Calculated properties

Q: What does optB86b-vdW give for Y$_5$Sn$_3$ (space group P6$_3$/mcm)?
A: The volume is 28 Å³/atom.
In experiments on Y5Sn3 (P63/mcm), the volume is 28.03 Å³/atom (diffraction).

Task: estimate the r2SCAN+rVV10 result for Ba2ZnV2O8 (space group P21/c).
Answer: volume 15 Å³/atom
Experiment gives it a volume of 15.12 Å³/atom (diffraction).

Task: estimate the rev-vdW-DF2 result for rock-salt cadmium(II) oxide.
Answer: volume 13 Å³/atom
As measured, it has a volume of 12.94 Å³/atom (diffraction).

Task: estimate the LAK result for disodium octaborate (Na$_2$B$_8$O$_{13}$) (space group P2$_1$/c).
Answer: volume 10 Å³/atom
When Na2B8O13 (P21/c) is measured, the volume is 10.70 Å³/atom (diffraction).

Q: What does r2SCAN0 give for K$_3$Nb$_2$AsSe$_{11}$ (space group Cc)?
A: The volume is 29 Å³/atom.
Measurements on it find a volume of 27.76 Å³/atom (diffraction).

Task: estimate the DFT-LDA result for rubidium carbonate (Rb$_2$CO$_3$) (space group P2$_1$/c).
Answer: volume 16 Å³/atom
In experiments on it, the volume is 17.98 Å³/atom (diffraction).

Q: What does optB88-vdW give for CsGeB3O7 (space group Pna21)?
A: The volume is 14 Å³/atom.
When CsGeB3O7 (Pna21) is measured, the volume is 13.69 Å³/atom (293 K, diffraction).

Q: What does B3LYP give for Heusler Rh$_2$CuSn (space group Fm-3m)?
A: The volume is 15 Å³/atom.
Measurements on Rh2CuSn (Fm-3m) find a volume of 14.51 Å³/atom (diffraction).

Q: What does r2SCAN+rVV10 give for spinel zinc thiochromite?
A: The volume is 18 Å³/atom.
In the lab, it shows a volume of 17.78 Å³/atom (diffraction).

Task: estimate the r2SCAN+rVV10 result for MnP-type PtGe (space group Pnma).
Answer: volume 16 Å³/atom
Experimentally, it has a volume of 16.08 Å³/atom (diffraction).

Q: What does revPBE give for zinc-blende InP (space group F-43m)?
A: The volume is 27 Å³/atom.
In experiments on it, the volume is 25.03 Å³/atom (diffraction).

Q: What does optB88-vdW give for fcc calcium?
A: The volume is 40 Å³/atom.
As measured, it has a volume of 43.63 Å³/atom (299 K, diffraction).

Task: estimate the DFT (PBE) result for LiNO3 (space group R-3c).
Answer: volume 10 Å³/atom

Q: What does optB88-vdW give for KInS$_2$ (space group C2/c)?
A: The volume is 28 Å³/atom.
Experiment gives KInS2 (C2/c) a volume of 27.91 Å³/atom (diffraction).

Task: estimate the MS2 result for ZrGeO4 (space group I41/a).
Answer: volume 10 Å³/atom
In experiments on ZrGeO4 (I41/a), the volume is 10.41 Å³/atom (diffraction).

Task: estimate the r2SCAN0 result for BiNbO4 (space group Pnna).
Answer: volume 14 Å³/atom
Experiment gives BiNbO4 (Pnna) a volume of 13.83 Å³/atom (diffraction).

Q: What does optB88-vdW give for lanthanum oxybromide (LaOBr) (space group P4/nmm)?
A: The volume is 21 Å³/atom.
In the lab, it shows a volume of 21.07 Å³/atom (diffraction).

Task: estimate the vdW-DF3-opt2 result for LaPt (space group Cmcm).
Answer: volume 25 Å³/atom

Task: estimate the LAK result for Th3Si2 (space group P4/mbm).
Answer: volume 27 Å³/atom
In the lab, Th3Si2 (P4/mbm) shows a volume of 25.50 Å³/atom (diffraction).

Task: estimate the B3LYP result for Cs$_2$HgSe$_2$ (space group Pbam).
Answer: volume 46 Å³/atom
Measurements on it find a volume of 39.83 Å³/atom (100 K, diffraction).

Q: What does DFT (PBE) give for zirconium triselenide (ZrSe$_3$) (space group P2$_1$/m)?
A: The volume is 27 Å³/atom.
In experiments on it, the volume is 23.89 Å³/atom (diffraction).

Task: estimate the LAK result for phenacite-type zinc germanate.
Answer: volume 14 Å³/atom
As measured, it has a volume of 13.41 Å³/atom (diffraction).

Q: What does HSE06+D3 give for dolomite calcium magnesium carbonate?
A: The volume is 10 Å³/atom.
In experiments on it, the volume is 10.71 Å³/atom (diffraction).

Q: What does PBE+D3 give for rock-salt rubidium hydride?
A: The volume is 26 Å³/atom.
In experiments on RbH (Fm-3m), the volume is 27.50 Å³/atom (diffraction).

Task: estimate the RPBE result for Ti2Ag (space group I4/mmm).
Answer: volume 18 Å³/atom

Q: What does r2SCANh give for LuNi (space group Pnma)?
A: The volume is 18 Å³/atom.

Q: What does MS2 give for defect chalcopyrite CdIn2Te4 (space group I-4)?
A: The volume is 35 Å³/atom.
Experimentally, it has a volume of 34.10 Å³/atom (diffraction).

Q: What does PBE+D3 give for gamma titanium aluminide?
A: The volume is 16 Å³/atom.

Q: What does r2SCAN+D4 give for CeNiC2 (space group Amm2)?
A: The volume is 13 Å³/atom.

Q: What does B3LYP give for orthorhombic gadolinium aluminate?
A: The volume is 11 Å³/atom.
In the lab, GdAlO3 (Pnma) shows a volume of 10.38 Å³/atom (295 K, diffraction).

Task: estimate the PBEsol, at 300 K with vibrations, on the crystal relaxed again in that result for rock-salt TiC (space group Fm-3m).
Answer: volume 10 Å³/atom
When it is measured, the volume is 10.13 Å³/atom (diffraction).

Task: estimate the DFT (PBE) result for lithium perchlorate (LiClO$_4$) (space group Pnma).
Answer: volume 13 Å³/atom
Experiment gives it a volume of 11.91 Å³/atom (173 K, diffraction).